- chalcopyrite copper thiogallate (I-42d): r2SCAN meta-GGA (remark: without LO-TO splitting) highest Γ-point phonon frequency 361 cm⁻¹ [measured: highest zone-centre phonon 372 cm⁻¹ (chalcopyrite, Raman spectroscopy)]
- cadmium iron oxide spinel ferrite, geometry optimized at the r²SCAN+U level: PBEsol with its own U and V spin moment per Fe atom 3.95 Bohr magnetons
- Pb2MnO4 (P-421c): B3LYP calculated band gap 2.90 eV
- Ba2O15P5Rb (Pc): GGA-PBEsol ΔHf -2.54 eV/atom
- hexagonal Pd2Ge (P-62m): AM05 magnetization M 0.00 μB per atom
- gallium monophosphide: OFR2 mean atomic volume 20.1 A^3/atom [measured: volume 20.24 Å³/atom (diffraction)]
- α-cuprous azide, at the r²SCAN equilibrium geometry: HSE06 hybrid DFT calculated band gap 2.35 eV [measured: band gap 4.17 eV]
- NiAs-type PbPt: MS2 unit cell dimension a 4.281 Å, c-axis length 5.459 Å [measured: a = 4.258, c = 5.467 Å (anti-NiAs type, 298 K)]
- trigonal elemental selenium: GGA-PBE unit cell dimension a 4.530 Å, c-axis length 5.042 Å [measured: a = 4.36 Å (γ, hexagonal)]
- rhombohedral tetraboron carbide: rev-vdW-DF2 mean atomic volume 7.4 A^3/atom
- diopside (calcium magnesium disilicate) (C2/c): HSE06 hybrid DFT (remark: of the electrons alone, at long wavelengths) index of refraction 1.66, n_max − n_min 0.0332 [measured: refractive index 1.695 (powder, white light), size of the birefringence 0.029 (diopside, at 589 nm)]
- L21 AlCo2Ti: r2SCANh (remark: in its own antiferromagnetic order) magnetization M 0.00 μB per atom [measured: saturation moment per atom 0.185 μB (L2_1 Heusler)]
- half-Heusler MnNiSb (F-43m): PBE+U mean atomic volume 18.4 A^3/atom [measured: volume 17.23 Å³/atom (diffraction)]
- rock-salt neodymium(III) nitride, at the r²SCAN equilibrium geometry: LC-ωPBE (remark: 4f levels left out) calculated direct band gap 5.26 eV
- hcp osmium: revPBE+D3 bulk modulus B 430 GPa [measured: bulk modulus 418 GPa (hcp)]
- cotunnite-type SnCl2 (Pnma): SCAN ΔHf -1.13 eV/atom [measured: formation enthalpy -1.17 eV/atom (291 K)]